Simulation summary

According to r2SCAN, Co<sub>5</sub>B<sub>16</sub> (Pmma) (remark: without LO-TO splitting) has a highest zone-center phonon frequency of 1089 cm⁻¹.
According to r2SCAN, Cu2Cr3HfS8 (Pmna) (remark: without LO-TO splitting) has a highest zone-center phonon frequency of 394 cm⁻¹.
At the r2SCAN level, SrGeP<sub>2</sub>O<sub>8</sub> (C2/c) (remark: without LO-TO splitting) shows a highest zone-center phonon frequency of 1206 cm⁻¹.
According to r2SCAN+U, KMoP2O7 (P21/c) (remark: without LO-TO splitting) has a highest zone-center phonon frequency of 1255 cm⁻¹.
According to r2SCAN, Lu<sub>2</sub>GeO<sub>5</sub> (C2/c) (remark: without LO-TO splitting) has a highest zone-center phonon frequency of 838 cm⁻¹.
At the r2SCAN+rVV10 level, InNaK<sub>2</sub>As<sub>2</sub> (Ibam) (remark: without LO-TO splitting) shows a highest zone-center phonon frequency of 215 cm⁻¹.
According to r2SCAN+rVV10, MnHo<sub>6</sub>Te<sub>2</sub> (P-62m) (remark: without LO-TO splitting) has a highest zone-center phonon frequency of 213 cm⁻¹.
According to r2SCAN+U, MoVSr<sub>2</sub>O<sub>6</sub> (Cmme) (remark: has imaginary modes; without LO-TO splitting) has a highest zone-center phonon frequency of 730 cm⁻¹.
At the r2SCAN level, Sr3CaHf4O12 (Pm) (remark: without LO-TO splitting) shows a highest zone-center phonon frequency of 808 cm⁻¹.
According to r2SCAN+rVV10, K<sub>3</sub>Sb (P6<sub>3</sub>/mmc) (remark: has imaginary modes; without LO-TO splitting) has a highest zone-center phonon frequency of 138 cm⁻¹.
According to r2SCAN+U, WMnF<sub>6</sub> (R-3) (remark: without LO-TO splitting) has a highest zone-center phonon frequency of 635 cm⁻¹.
At the r2SCAN level, RhNaRb<sub>2</sub>F<sub>6</sub> (Fm-3m) (remark: without LO-TO splitting) shows a highest zone-center phonon frequency of 547 cm⁻¹.
According to r2SCAN+rVV10, SnGa<sub>4</sub>Se<sub>7</sub> (Pc) (remark: without LO-TO splitting) has a highest zone-center phonon frequency of 291 cm⁻¹.
According to PBEsol+U, Mn2Sc2O7 (Fd-3m) (remark: without LO-TO splitting) has a highest zone-center phonon frequency of 747 cm⁻¹.
At the r2SCAN level, Ti<sub>2</sub>Y<sub>2</sub>LiO<sub>5</sub>S<sub>2</sub> (Immm) (remark: without LO-TO splitting) shows a highest zone-center phonon frequency of 578 cm⁻¹.
At the r2SCAN level, dolomite CaMg(CO3)2 (R-3) (remark: without LO-TO splitting) shows a highest zone-center phonon frequency of 1453 cm⁻¹. In experiments on it, the highest zone-centre phonon is 1441 cm⁻¹ (295 K, Raman).